First-principles data

Cs2PdCuF6 [Fm-3m] was studied in PBE, where its near-Fermi-level density of states (DOS, window half-width ≈ 0.2 eV) equals 0.408 states/eV per atom.
Within PBEsol, wurtzite magnesium sulfide [No. 186] is found to have a polycrystalline shear modulus in the Voigt-Reuss-Hill approximation of 17.66 GPa, a Young's modulus (Voigt–Reuss–Hill average) of 48.10 GPa, a C11 of 84.75 GPa, a C12 of 50.35 GPa and a C13 of 44.19 GPa.
Ta2CN [No. 12] was studied in LDA, where its near-Fermi-level density of states (DOS, window half-width ≈ 0.2 eV) equals 0.295 states/eV per atom.
NbFe3 [No. 225] (keeping the NbW3 lattice) was studied in r2SCAN, where its magnetization M equals 1.65 μB per atom.
Within PBEsol, B27 titanium monosilicide ([100] axis strained uniaxially by +1.5%) is found to have a V/N of 14.6 Å³/atom.
Within GLLB-SC, zinc metasilicate ilmenite is found to have a calculated bandgap of 6.00 eV.
Mg4CuBi2Sb3 [Pm] was studied in PET-OMAD-S (machine-learned potential), where its formation energy from the elements equals -0.05 eV per atom.
WRuP2 [No. 31] was studied in PBE, where its near-Fermi-level density of states (DOS, window half-width ≈ 0.2 eV) equals 0.610 states/eV per atom.
InGaSb2 [No. 186] (pressure: 2 GPa) was studied in PET-OMat-S (machine-learned potential), where its V/N equals 29.1 Å³/atom.
GeSi5 [No. 156] was studied in PBE, where its bulk modulus B equals 83 GPa.
Within LDA, GeSc2Te4 [No. 119] is found to have a V/N of 27.4 Å³/atom.
LiBaTiBiO6 [F-43m] (at 12 GPa) was studied in PBE0, where its calculated smallest valence-to-conduction band gap at the same k-point equals 3.442 eV.
Within PBEsol, FeTi2S4 [No. 12] ((001)-plane biaxial strain: +1%) is found to have a maximum first-shell bond length around sulfur of 2.467 Å and a (001) out-of-plane strain of -0.600 %.
Within r2SCAN, rubidium hexafluorophosphate (RbPF6) [No. 148] (remark: doubtful: two programs disagree under PBEsol) is found to have a V/N of 14.2 Å³/atom.
Ti3TaNb4Ru8 [P4mm] (+0.5% biaxial strain in the (100) plane) was studied in r2SCAN, where its c lattice constant equals 26.25 Å, its density equals 10.15 g/cm³, its average distance from each atom to its closest neighbor equals 2.677 Å, its shortest Nb nearest-neighbour distance equals 2.703 Å, its maximum first-shell bond length around niobium equals 3.420 Å and its (100) out-of-plane strain equals -0.379 %.
Within LDA, TiPt2NiSi4 [No. 6] is found to have a near-Fermi-level density of states (DOS, window half-width ≈ 0.2 eV) of 0.581 states/eV per atom.
Within revPBE, CrNbO4 [Cmmm] (+1.5% uniaxial strain along [010]) is found to have a near-Fermi-level density of states (DOS, window half-width ≈ 0.2 eV) of 0.157 states/eV per atom, a spin polarization near the Fermi level of 94.92 % and a largest local magnetic moment (spin contribution) of 2.785 μB.
Within MACE-MPA-0 (machine-learned potential), TiMn2 [P63/mmc] (-1.2% biaxial strain in the (0001) plane) is found to have an E(ε) − E(0) of 3.338 meV/atom and a mean in-plane stress (negative in compression) of -3.604 GPa.
cubic hafnium oxide (pressure: 12 GPa) was studied in PBE, where its V/N equals 10.4 Å³/atom. Experimentally, HfO2 (Fm-3m) at ambient pressure has a volume of 11.15 Å³/atom (diffraction).
GeSiC2 [No. 156] was studied in r2SCAN, where its a-axis lattice constant equals 3.149 Å, its c lattice constant equals 16.25 Å, its density equals 4.450 g/cm³ and its average distance from each atom to its closest neighbor equals 1.882 Å.
Within PET-OMat-S (machine-learned potential), Mg3CdO4 [No. 221] ((001)-plane biaxial strain: -2%) is found to have a V/N of 10.7 Å³/atom.
SnZr2CGe2 [No. 119] was studied in PBEsol, where its V/N equals 23.2 Å³/atom.
Mg3CdZn4Te8 [No. 6] was studied in PBE+D3(BJ), where its calculated smallest valence-to-conduction band gap at the same k-point equals 1.225 eV.
ReMoO6 [No. 99] ([100] axis strained uniaxially by +1%) was studied in r2SCAN, where its near-Fermi-level density of states (DOS, window half-width ≈ 0.2 eV) equals 0.167 states/eV per atom.